First-principles data

Compound  Space group  System  Method  Result  experimental value
ZrCu2Zn  Fm-3m  -  PBEsol  average volume per atom 14 Å³/atom  volume 14.75 Å³/atom (diffraction)
TiWTaAl  F-43m, no. 216  -  r2SCAN  isotropic aggregate V_P 4.910 km s⁻¹; S-wave velocity of the polycrystalline material 2.355 km s⁻¹; θ_D from the mean sound velocity 311.4 K  -
GaBPSb  P3m1  +1% biaxial strain in the (0001) plane  PBEsol  strain perpendicular to the (0001) plane -0.217 %  -
antifluorite dilithium sulfide  -  -  PET-OMat-S (machine-learned potential)  mean κ_lat (T = 300 K) 11.44 W m⁻¹ K⁻¹; average κ_L at 300 K (isotopically pure) 11.91 W m⁻¹ K⁻¹  -
B1 lithium fluoride  -  ε_biax = -1% in the (111) plane  PBEsol  average volume per atom 8 Å³/atom  unstrained LiF (Fm-3m): volume 8.17 Å³/atom (diffraction)
sphalerite-type cadmium(II) telluride  -  -  HSEsol  calculated VBM–CBM gap 1.4 eV  band gap 1.44 eV (298 K)
hafnium metal (Hf)  Fm-3m, no. 225  -  PET-OMAD-S (machine-learned potential)  average volume per atom 22 Å³/atom  Hf (P63/mmc): volume 22.35 Å³/atom (diffraction)
AlB2-type zirconium boride  P6/mmm, no. 191  -  PBE  density of electronic states g(E) within roughly 0.4 eV on either side of the Fermi level 0.094 states/eV per atom  -